First-principles data

With optB88-vdW, we obtain for TlNiInF6 (P312) (keeping the TlNiGaF6 lattice) a largest atomic spin magnetic moment of 1.660 μB. With EV93, we obtain for SrMnSb2 (P4/nmm) a largest atomic spin magnetic moment of 3.878 μB. In the lab, SrMnSb2 (orthorhombic Pnma) shows an ordered moment of 3.8 μB (for Mn, neutron diffraction). Calculations on LiY2RuO6 (C2/m) (at 10 GPa) with HSE06 yield a largest atomic spin magnetic moment of 2.126 μB. With LDA, we obtain for a two-dimensional (2D) nanosheet of CrAsS4 (keeping the CrPS4 lattice) a largest atomic spin magnetic moment of 2.985 μB. Calculations on ordered MnS0.5Te0.5 (Pmc2_1) (keeping the Mg2STe lattice) with HSE06 yield a largest atomic spin magnetic moment of 4.560 μB. Calculations on Mn3SeO8 (P2) with r2SCAN-L (remark: not the ground state) yield a largest atomic spin magnetic moment of 2.753 μB. With HSE06+D3(BJ), we obtain for VSnNbS6 (R3) a largest atomic spin magnetic moment of 1.246 μB. With HSE06, we obtain for CrTaN2 (Cm) a largest atomic spin magnetic moment of 2.701 μB. With HLE17, we obtain for ordered Ni2Sn0.5Si0.5O4 (F-43m) (collinear uudd ordering) a largest atomic spin magnetic moment of 1.595 μB. Calculations on GaCoF6 (R-3) (at 10 GPa) with HSE06 yield a largest atomic spin magnetic moment of 3.331 μB. Calculations on Mn3AlTe6 (Pm) (at 4.5 GPa) with HSE06 (remark: doubtful: the run may have ended in a false, metastable or unconverged electronic or spin state) yield a largest atomic spin magnetic moment of 4.069 μB. Calculations on CrFCl2 (Immm) (biaxial ε∥ = +2%, (001) plane) with LDA+U yield a largest atomic spin magnetic moment of 2.557 μB. With HSE06, we obtain for La2MnO4 (I4/mmm) a largest atomic spin magnetic moment of 4.208 μB. With HSE06, we obtain for KIn2TiCl6 (R3) a largest atomic spin magnetic moment of 0.934 μB. Calculations on C6H15Cl3CuN2O (Pna21) with HSE06+D3(BJ) yield a largest atomic spin magnetic moment of 0.696 μB. With PBEsol, we obtain for CsCr5Se8 (C2/m) a largest atomic spin magnetic moment of 2.957 μB. Calculations on LiCrTe2 (P-3m1) (up-up-down spin configuration) with PBE0 yield a largest atomic spin magnetic moment of 3.321 μB and a relative energy (ferromagnetic start = 0) of -6.613 meV per Cr atom. As measured, LiCrTe2 (P-3m1) has an ordered moment of 2.36 μB (for Cr, 4 K, neutron powder diffraction). Calculations on GdBi2O4Cl (P4/mmm) (biaxial ε∥ = -3%, (001) plane) with HSE06 yield a largest atomic spin magnetic moment of 6.890 μB, a strain energy of 24.84 meV per atom and a half-trace of the in-plane stress tensor (compression negative) of -8.053 GPa. With r2SCAN+rVV10, we obtain for HgMnBr6 (C2/m) a largest atomic spin magnetic moment of 3.295 μB. With LDA, we obtain for Hf2Ru3N5 (I4/mmm) (keeping the Hf2Ti3N5 lattice) (remark: doubtful: the result may have an error that comes from the set-up or the analysis) a largest atomic spin magnetic moment of 0.632 μB. Calculations on GdSH (P4/nmm) (at 4 GPa) with r2SCAN yield a largest atomic spin magnetic moment of 6.768 μB. With r2SCAN+rVV10, we obtain for NbTiMoSe6 (P3m1) (remark: doubtful) a largest atomic spin magnetic moment of 0.622 μB. With BLYP, we obtain for γ-MnS (P63mc) (at 0.5 GPa) (remark: not the ground state) a largest atomic spin magnetic moment of 4.251 μB. Experimentally, MnS (wurtzite, P63mc) at ambient pressure has an ordered moment of 5 μB (for Mn). With HSEsol, we obtain for Bi2VAlO6 (P4/mmm) a largest atomic spin magnetic moment of 1.737 μB. With HSE06, we obtain for MgV2O5 (Cmcm) (at 12 GPa) a largest atomic spin magnetic moment of 1.017 μB. Calculations on NpO2 (Fm-3m) with HSE06 yield a largest atomic spin magnetic moment of 2.699 μB. With r2SCAN, we obtain for RbCuCrTe2 (I-4m2) (remark: doubtful) a largest atomic spin magnetic moment of 3.853 μB. With LDA+U+SOC, we obtain for Na2PuCl6 (C2/m) a largest atomic spin magnetic moment of 3.734 μB and a max. abs. orbital moment on a single atom of 3.941 μB. Calculations on CrSeBr (C2/m) (spins 120° spiral) with LDA+U yield a largest atomic spin magnetic moment of 3.073 μB and a relative energy (ferromagnetic start = 0) of 102.6 meV per Cr atom. Calculations on AcFeO6Br (P312) with HSE06 yield a largest atomic spin magnetic moment of 1.965 μB. Calculations on FeI3 (R-3) with PBEsol+SOC yield a largest atomic spin magnetic moment of 3.454 μB and a max. abs. orbital moment on a single atom of 0.149 μB. With LDA, we obtain for SrV2O5 (Pmmn) a largest atomic spin magnetic moment of 0.820 μB.